In2Al3P2Sb3 [R3m] / PET-OMat-S (machine-learned potential) / bulk modulus B: 51 GPa
RbIrS2 [P-3m1] / PET-MAD-S 1.6 (machine-learned potential) / second-order elastic constant C44: 31.05 GPa / Poisson's ratio (Hill): 0.276 / longitudinal wave velocity of the polycrystalline aggregate: 4.247 km s⁻¹ / polycrystalline shear wave velocity: 2.364 km s⁻¹ / θD from the mean sound velocity: 282.3 K
2H-WTe2 [P63/mmc] / HSE06 / calculated bandgap energy: 1.3 eV; vs measured: WTe2 (Pmn21): band gap = 0.07 eV (nanostructure, 1 layer, micro-focus laser ARPES at 30-40 K)
MnAlSn [I4mm] / LDA / volume per atom: 15 Å³/atom
Ni2P [I4/mcm], under 8 GPa pressure / r2SCAN+SOC / DOS near EF (about ±0.2 eV): 0.625 states/eV per atom
CoGeSi [F-43m] / N12 / second-order elastic constant C44: 57.03 GPa / Poisson's ratio (Hill): 0.361 / longitudinal wave velocity of the polycrystalline aggregate: 5.883 km s⁻¹ / polycrystalline shear wave velocity: 2.746 km s⁻¹ / θD from the mean sound velocity: 388.2 K
CdZn8 [I4/mmm] / MACE-MPA-0 (machine-learned potential) / volume per atom: 16 Å³/atom
SrZnAs [C2/m] / HSE06 / calculated bandgap energy: 0.8 eV
PbZrO3 [P21/m] / MACE-MPA-0 (machine-learned potential) / volume per atom: 15 Å³/atom; vs measured: PbZrO3 (Pbam): volume = 14.25 Å³/atom (300 K, diffraction)
ordered In0.5Al0.5N [Pmn21], [010] axis strained uniaxially by +1.6% / PBEsol / volume per atom: 13 Å³/atom
ZrSn2O6 [P-31m] / rigid-ion Morse (force field) / second-order elastic constant C44: 159.0 GPa / Poisson's ratio (Hill): 0.269 / longitudinal wave velocity of the polycrystalline aggregate: 7.706 km s⁻¹ / polycrystalline shear wave velocity: 4.330 km s⁻¹ / θD from the mean sound velocity: 625.3 K
Ti3Ir2NiAl3 [P-62m], biaxial ε∥ = +4.5%, (0001) plane / PBEsol / volume per atom: 15 Å³/atom
Cs2KIrH6 [Fm-3m] / LMBJ / electron effective mass: 1.03 m0
PdPt5Ag2 [Immm], [001] axis strained uniaxially by +0.8% / r2SCAN / distance from silver to the furthest atom in its first coordination sphere: 2.828 Å / average Poisson strain: -0.293 %
ordered Hf5Zn0.5Cd0.5 [I4/mmm] / r2SCAN / volume per atom: 22 Å³/atom
Ba2Ta2O7 [Imma] / r2SCAN / calculated bandgap energy: 3.5 eV
MgAl2SnAs4 [I-42m] / PET-MAD-S 1.6 (machine-learned potential) / bulk modulus B: 59 GPa
NaCaBi [F-43m] / PET-OMat-S (machine-learned potential) / volume per atom: 36 Å³/atom
Cd4HgSSeTe3 [Cm] / Stillinger-Weber (force field) / bulk modulus B: 48 GPa
TiSnTe4 [P3m1], lattice fixed to that of ZrSnTe4 / PBEsol+DMFT / calculated bandgap energy: 0.0 eV
CSi3 [R3m] / PET-OMAD-S (machine-learned potential) (remark: without LO-TO splitting) / maximum zone-center phonon frequency (no LO-TO splitting): 768 cm-1
ilmenite-type MnSnO3 / r2SCAN (remark: not the ground state) / softest optical mode frequency at q = 0 (negative if unstable): 136.2 cm-1
Ca3CuAl3Sn2 [P-62m] / WC / heat of formation: -0.5 eV atom⁻¹
HfZrZnIn [I4/mmm] / r2SCAN / volume per atom: 20 Å³/atom